DFT results

As measured, CoZr2 (I4/mcm) has a formation enthalpy of -79.3 kJ/mol (by direct synthesis calorimetry). CoZr2 (space group I4/mcm) was studied in DFT (PBEsol), where its formation energy from the elements equals -0.29 eV per atom. Within r2SCAN+D3(BJ), a Ta dopant on a Mo site (next to 4 S and 2 Se) in MoS3SeV (space group P1) (site fraction 1/4) is found to have a length of lattice vector a of 3.225 Å, a b-axis lattice constant of 5.604 Å, a lattice parameter c of 12.68 Å, a ⟨d_NN⟩ (dopant site, 6-fold coordination) of 2.467 Å and a lattice volume change on a per-atom basis of 2.058 %. Within PET-MAD-S 1.6 (machine-learned potential), a Sr dopant on a La site in B4Co4La (space group P4_2/n) (site fraction 1/4) is found to have an energy of substitution of 1.08 eV. A neutral Ta vacancy in Si3TaTi2 (space group P2/m) (simulation box of 36 atoms) was studied in DFT (r2SCAN), where its average DOS within approximately ±0.4 eV of the Fermi level equals 0.556 states/eV per atom. Within DFT (LDA), a neutral Al vacancy in AlGa2P3 (space group Cc) (simulation box of 48 atoms) (remark: doubtful: the moment doesn't fit the electron count, so bands are partly filled on this k-mesh) is found to have a total spin moment m_s of the cell of 1.26 μB and a maximum local spin moment of 0.156 μB. Within PET-MAD-S 1.6 (machine-learned potential), N5Nb2Ta2 (space group Cm) is found to have a cell volume per atom of 11.2 Å³ per atom. Within DFT (r2SCAN), a neutral Se vacancy (next to 3 Ge) in GeSbScSe4 (space group R3m) (28-atom supercell, elemental reference states) (remark: doubtful: it includes the strain energy of another functional's geometry) is found to have a ΔE_f of 2.66 eV. Within HSE06+D3(BJ), Ga8Te3Se5 (space group P3m1) (remark: doubtful: it includes the strain energy of another functional's geometry) is found to have a formation energy from the elements of -0.53 eV per atom. Within DFT (r2SCAN), an As dopant on a Si site in barium silicide (space group P4_332) (site fraction 1/16) is found to have an energy of substitution of -0.40 eV. GaRhSr (space group P4/nmm) was studied in PET-MAD-S 1.6 (machine-learned potential), where its frequency of the lowest Γ-point optical mode (negative values denote imaginary frequencies) equals 99.33 cm-1. A Pd dopant on an Ag site in AgCu2GaSc4 (space group R-3m) (site fraction 1/4) was studied in optB86b-vdW, where its average DOS within approximately ±0.4 eV of the Fermi level equals 0.836 states/eV per atom. Al3Cu2Sr4 (space group C2/m) was studied in DFT (r2SCAN), where its average DOS within approximately ±0.2 eV of the Fermi level equals 0.620 states/eV per atom, its G_H equals 17.51 GPa, its Young's modulus (Voigt–Reuss–Hill average) equals 44.05 GPa, its Voigt-Reuss-Hill Poisson ratio ν_VRH equals 0.258, its polycrystalline longitudinal sound velocity equals 3.841 km s⁻¹ and its transverse wave speed c_T in a polycrystalline solid equals 2.194 km s⁻¹. Within DFT (LDA), a neutral Sb vacancy (site 2 of 6) in Al2GaInSb4 (space group Amm2) (simulation box of 32 atoms) (remark: doubtful) is found to have a total spin moment m_s of the cell of 0.400 μB and a maximum local spin moment of 0.084 μB. Within hybrid DFT (HSE06), a (010) surface slab of Co2Hf2Zn (~10 Å thick, indexed on the ordered crystal's axes, outermost Co replaced by Ni) is found to have a computed E_gap of 0.00 eV. Experimentally, Fe2CoSi (F-43m) has a = 5.64 Å (polycrystal, 295 K, powder X-ray diffraction). inverse Heusler Fe2CoSi (space group F-43m) was studied in DFT (PBEsol), where its length of lattice vector a equals 5.533 Å, its D_calc equals 7.794 g/cm³, its average nearest-neighbor distance equals 2.396 Å and its mean separation ⟨d⟩ between iron and its 8 closest neighbors equals 2.396 Å. Neutral antisite Zn on the Mg sublattice in MgTiZn6 (space group P4/mmm) (32-atom supercell, elemental reference states) was studied in hybrid DFT (HSE06) (remark: doubtful: it includes the strain energy of another functional's geometry), where its ΔE_f equals 0.20 eV. A neutral Se vacancy (site 1 of 2) in a sheet of ReSeTe (36-atom cell) was studied in hybrid DFT (HSE06), where its electron affinity (EA) equals 4.09 eV. Within DFT (r2SCAN), Ba substituting for Sr in Sr2MgAg (space group Fm-3m) (1 in 16) is found to have a length of lattice vector a of 8.114 Å, a ⟨d_NN⟩ (dopant site, 8-fold coordination) of 3.584 Å and a lattice volume change on a per-atom basis of 0.860 %. C15 terbium dialuminide was studied in r2SCAN-L, where its average DOS within approximately ±0.4 eV of the Fermi level equals 1.687 states/eV per atom, its spin polarization near E_F equals -69.89 % and its maximum local spin moment equals 5.739 μB. Within hybrid DFT (HSE06), NaHCl2 (space group Pnnm) is found to have a computed E_gap of 6.89 eV. The (101) surface of NdCoAsO (space group P4/nmm) (3.5 Å film) was studied in DFT (PBEsol), where its surface formation energy equals 1.13 J/m². An Au dopant on a Pt site in B2Ca3PdPt6 (space group C2/m) (site fraction 1/18) was studied in DFT (r2SCAN), where its average DOS within approximately ±0.4 eV of the Fermi level equals 0.234 states/eV per atom. Within rVV10, a sheet of MgSn2O3 (space group Pmmn) (2 layers) is found to have a hole effective mass (harmonic mean over directions) of 0.681 m0. Within hybrid DFT (HSE06), a neutral W vacancy (next to 2 Mo, 1 Nb and 5 W) in Mo2NbW5 (space group C2/m) (simulation box of 24 atoms) is found to have an average DOS within approximately ±0.4 eV of the Fermi level of 0.453 states/eV per atom.